Calculated properties

HSE06 hybrid DFT gives Al3B2As5 (space group R3m) (-2.4% biaxial strain in the (10-10) plane) a calculated band gap of 1.03 eV.
WC predicts that AlGa3S6 (space group P1) has an energy of mixing from Ga2S3 and Al2S3 in the Cc structure of 2.181 meV/atom.
r2SCAN meta-GGA gives Hf2ZnN (space group P63/mmc, no. 194) (at p = 3 GPa) a volume of 15.2 Å³ per atom.
PET-OMAD-S (machine-learned potential) gives CsZn4BiAs2 (space group P4/mmm, no. 123) (at p = 1.5 GPa) a volume of 23.4 Å³ per atom.
r2SCAN meta-GGA predicts that YAgSSe (space group R-3m) has a mean electron effective mass of 0.34 electron masses.
HSE06 hybrid DFT gives Sr2PtPd3 (space group R-3m, no. 166) (+1.6% biaxial strain parallel to (10-10)) a density of states within about 0.2 eV of the Fermi level of 0.301 states/eV per atom, an energy relative to the unstrained cell of 4.763 meV/atom and a mean in-plane stress, positive in tension of 2.304 GPa.
HSE06 hybrid DFT predicts that InGa2Al (space group R-3m) has a formation energy of 0.09 eV per atom.
Experiment gives SnTa2O6 (Cc) a volume of 12.85 Å³/atom (diffraction). HISS+SOC predicts that thoreaulite (SnTa2O6) has a volume of 12.8 Å³ per atom.
HISS+SOC gives Pb4SSe2Te (space group P2/m, no. 10) (-1.6% biaxial strain parallel to (001)) (remark: doubtful: the gap is so narrow that the bands may be crossed or inverted) a calculated band gap of 0.07 eV.
BEEF-vdW gives CaYbCo4Ge4 (space group Cmmm) a formation energy of -0.46 eV per atom.
r2SCAN meta-GGA predicts that RuPb4P4 (space group P1) has a density of 7.922 g/cm³, a mean distance to the nearest neighbour of 2.504 Å, a lattice constant a of 5.615 Å, a lattice constant b of 6.391 Å, a lattice constant c of 6.992 Å and a mean distance from the Pb site to its 4 nearest neighbours of 2.728 Å.
PET-OMAD-S (machine-learned potential) predicts that Ag2CdSiSe3Te (space group Cm, no. 8) has a volume of 26.2 Å³ per atom.
PET-OMat-S (machine-learned potential) predicts that In3Al2AsSb4 (space group R3m, no. 160) has a lowest optical phonon at the zone centre (negative if imaginary) of 26.14 cm⁻¹.
DFT-LDA predicts that BeNa2I3Br (space group Cm, no. 8) (in the BeAg2I3Br lattice) has a calculated band gap of 3.55 eV.
Experiment gives MgGeO3 (ilmenite structure, R-3) a longitudinal speed of sound of 7.97 km/s (polycrystal). DFT (PBEsol) predicts that MgGeO3 (space group C2/m, no. 12) has a hole mass (harmonic mean over directions) of 2.879 m_e, a shear modulus (Hill average) of 69.64 GPa, a Young's modulus (Hill average) of 176.2 GPa, a Poisson's ratio (Hill average) of 0.265 and a longitudinal speed of sound in a polycrystal of 7.024 km/s.
GAM gives In2Ga2BAs5 (space group I-4m2, no. 119) an elastic constant C44 of 41.02 GPa, a Poisson's ratio (Hill average) of 0.235, a Vickers hardness (empirical estimate) of 5.233 GPa, a longitudinal speed of sound in a polycrystal of 4.428 km/s, a transverse speed of sound in a polycrystal of 2.606 km/s and an elastic Debye temperature of 295.8 K.
optB86b-vdW predicts that VNi2Si2 (space group I4/mmm, no. 139) has a volume of 12.4 Å³ per atom.
DFT (PBEsol) gives W2Nb2Si3Ge (space group Pm, no. 6) an elastic Debye temperature of 326.9 K.
OFR2 predicts that CaCu2Se2 (space group P-3m1, no. 164) has a mean electron effective mass of 0.13 electron masses.
r2SCAN meta-GGA predicts that Cu2InAuSn2 (space group P-4m2, no. 115) has a density of states within about 0.2 eV of the Fermi level of 0.342 states/eV per atom.
TM predicts that Na2HgBr2I2 (space group P1, no. 1) has a calculated smallest direct gap of 2.594 eV.
r2SCAN meta-GGA predicts that Nb2IrRh (space group P4/mmm) has a density of states within about 0.2 eV of the Fermi level of 0.754 states/eV per atom, a mean Fermi velocity of 5.392 10⁵ m/s, a Drude plasma energy (mean over directions) of 7.123 eV, a Drude plasma energy (in the basal plane) of 7.596 eV, a Drude plasma energy (along c) of 6.068 eV and a resistivity times mean free path, ρλ (mean over directions) of 6.531 10⁻¹⁶ Ω m².
r²SCAN+D4 gives CdSbO2Cl (space group P21/m, no. 11) a volume of 17.9 Å³ per atom.
SG4 gives Ga3Al2As3P2 (space group Cm, no. 8) a calculated smallest direct gap of 1.318 eV.